DFT results

DD-RSH-CAM run on RbCdGaBr6 (#149), in the RbCdInBr6 lattice finished: theoretical direct gap Eg,dir = 5.300 eV
rev-vdW-DF2 run on ZnTe (#164) finished: theoretical direct gap Eg,dir = 0.770 eV [expt.: ZnTe (F-43m): band gap = 2.2 eV (approximate)]
DD-RSH-CAM run on GaSe (Pnnm) finished: theoretical direct gap Eg,dir = 2.575 eV [expt.: GaSe (P-6m2): smallest direct gap = 2.13 eV (10 K, quoted from Cingolani 1988)]
evGW0@PBEsol run on Ca2SnO4 (#62) finished: theoretical direct gap Eg,dir = 4.600 eV [expt.: Ca2SnO4 (Pbam): band gap = 5.05 eV]
HSE run on ordered Si0.5Sn0.5 (#156) finished: theoretical direct gap Eg,dir = 0.917 eV
evGW@r2SCAN run on Ruddlesden-Popper Ba2ZrO4, under biaxial strain of -1.5% in the (001) plane finished: theoretical direct gap Eg,dir = 5.363 eV
HSE run on ordered Ga0.75Al0.25P0.5As0.5 (#156) finished: theoretical direct gap Eg,dir = 1.866 eV
HSE run on Ca2MgNP (#123) finished: theoretical direct gap Eg,dir = 0.325 eV
DD-RSH-CAM run on ZnWO4 (I41/a) finished: theoretical direct gap Eg,dir = 4.830 eV
BEEF-vdW run on RbCl2 (C2/m), on the lattice of CsCl2 finished: theoretical direct gap Eg,dir = 2.506 eV
HISS run on ordered In0.5Ga0.5AlO3 (#148), uniaxially strained by +1% along [0001], zero transverse strain finished: theoretical direct gap Eg,dir = 6.218 eV
r2SCAN0+SOC run on ordered MgS0.25Se0.75 (#160) finished: theoretical direct gap Eg,dir = 4.573 eV
PBEsol0 run on CsRbCd2P2 (P4mm) finished: theoretical direct gap Eg,dir = 1.813 eV
vdW-DF run on LiYRhP (#216) finished: theoretical direct gap Eg,dir = 0.409 eV
SCAN0 run on Ba2SrW2O9 (#166), under +2.25% shear between [1-100] and [0001] finished: theoretical direct gap Eg,dir = 5.136 eV
MN15-L run on ordered GaP0.6As0.4 (#160), in the In5P3As2 lattice finished: theoretical direct gap Eg,dir = 0.439 eV [expt.: GaP0.6As0.4 (alloy, F-43m): smallest direct gap = 2.16 eV (polycrystal, 1e+17 carriers per cm³, 300 K, electroreflectance)]
r²SCAN run on SnPbGe2Si8 (P1), +1.2% biaxial strain in the (010) plane finished: theoretical direct gap Eg,dir = 0.670 eV
DSH run on K2AcSbSe4 (#10) finished: theoretical direct gap Eg,dir = 2.434 eV
PBE0-1/3 run on Al7P2As3Sb2 (#160) finished: theoretical direct gap Eg,dir = 2.449 eV
LDA run on GaAl2BP4 (#160) finished: theoretical direct gap Eg,dir = 1.019 eV
DD-r2SCANH run on α-Li2O finished: theoretical direct gap Eg,dir = 9.130 eV
HSE run on Al3NPAs (#156) finished: theoretical direct gap Eg,dir = 0.161 eV
HSE run on MgHfN2 (#141), uniaxially strained by +3.6% along [100], zero transverse strain finished: theoretical direct gap Eg,dir = 1.771 eV
RS-DDH run on epsilon-InSe (#187), +1.5% uniaxial deformation along [11-20] finished: theoretical direct gap Eg,dir = 1.089 eV [expt.: unstrained InSe (P-6m2): band gap = 1.31 eV (4 K, near-band-edge photoluminescence peak)]
MGGAC run on CdHgMg4S6 (#156) finished: theoretical direct gap Eg,dir = 2.140 eV
HSE run on CsLi2BiBr6 (#148) finished: theoretical direct gap Eg,dir = 4.308 eV
r2SCAN+SOC run on K2BaTa2O7 (#139) finished: theoretical direct gap Eg,dir = 2.861 eV
LDA+SOC run on BaCdPH (P63mc) finished: theoretical direct gap Eg,dir = 1.201 eV
evGW@r2SCAN run on AgHfVO5 (#15) finished: theoretical direct gap Eg,dir = 5.214 eV
DD-PBE0 run on m-HfO2, under biaxial strain of +2% in the (010) plane finished: theoretical direct gap Eg,dir = 6.141 eV [expt.: unstrained HfO2 (monoclinic, P21/c): smallest direct gap = 5.61 eV (powder, 300 K, diffuse reflectance)]
MN12-SX run on 4H-SiC (#186), under biaxial strain of +3% in the (10-10) plane finished: theoretical direct gap Eg,dir = 4.273 eV [expt.: unstrained SiC (3C, F-43m): smallest direct gap = 6.0 eV (298 K)]
HSE run on Sr2MgSb2 (#36) finished: theoretical direct gap Eg,dir = 1.665 eV